{"compound": "palladium(111) slab", "system": "6.7-Å-thick slab", "measured": "work function 5.44 eV ((111) face)", "method": "PBEsol", "work function [eV]": 5.36}
{"compound": "O8 Si2 Ti1 Zr1", "space_group": "Pm", "method": "PET-OMat-S (machine-learned potential)", "volume [Å³/atom]": 19.9}